formula & symmetry & system & theory & remark & result & expt. \\
\hline
monoclinic Mn$_{3}$Ni$_{3}$Sn$_{2}$ intermetallic & Pm & uniaxial strain ε = +1.2% along [100] & PBE & - & net spin moment 0.56 μB/atom & unstrained Ni1.5Mn1.5Sn (alloy, Fm-3m): saturation moment per atom = 1 μB (3 K, SQUID M(H) extrapolated from 7 T to zero field) \\
trigonal Ni$_{2}$CoAl intermetallic & P3m1 & at 2.5 GPa & SCAN & - & net spin moment 0.52 μB/atom & - \\
monoclinic Mg$_{4}$SeTe$_{3}$ & Cm & - & PBE+D3 & - & theoretical direct band gap 2.014 eV & - \\
AuCrO2 & R-3m & - & rSCAN & not the ground state & largest on-site spin moment 2.895 μ_B & - \\
Ru2Rh & C2/c & +2.4% uniaxial strain along [001] & LDA & - & average volume per atom 13.2 A^3/atom & - \\
cubic Si$_{7}$Ge & P$\bar{4}$3m & - & PBEsol & - & average volume per atom 20.4 A^3/atom & - \\
rhombohedral Ga$_{3}$Al$_{2}$As$_{4}$Sb & R3m & +0.8% (0001) biaxial strain & LDA & - & average volume per atom 23.7 A^3/atom & - \\
orthorhombic cadmium mercury telluride (CdHgTe$_{2}$) & Pmc2$_{1}$ & uniaxial strain ε = +1.2% along [100] & PET-OMAD-S (machine-learned potential) & - & total energy per atom referenced to zero strain 0.497 meV atom⁻¹; stress along the uniaxial loading direction (positive for tension) 0.387 GPa & - \\
rhombohedral Zn$_{2}$SSe & R3m & uniaxial strain ε = +1.5% along [1$\bar{1}$00] & Stillinger-Weber (force field) & - & total energy per atom referenced to zero strain 1.252 meV atom⁻¹; stress along the uniaxial loading direction (positive for tension) 1.243 GPa & - \\
pyrochlore calcium pyroniobate & - & +1% biaxial (110) strain at constant perpendicular cell length & MACE-MPA-0+D3(BJ) (machine-learned potential) & - & total energy per atom referenced to zero strain 2.785 meV atom⁻¹; average in-plane stress (tensile positive) 3.290 GPa & - \\
hexagonal zinc selenide & - & -2.4% (10$\bar{1}$0) biaxial strain & PET-OMAD-S (machine-learned potential) & without LO-TO splitting & maximum zone-center phonon frequency (no LO-TO splitting) 231 cm⁻¹ & unstrained ZnSe (zinc blende, F-43m): highest zone-centre phonon = 205 cm⁻¹ (powder, 300 K, Raman scattering) \\
SnS2 & P42/mnm & - & PBE+D3(BJ) & - & relative energy E$_{rel}$ (reference: I4/m structure) 67.04 meV atom⁻¹ & - \\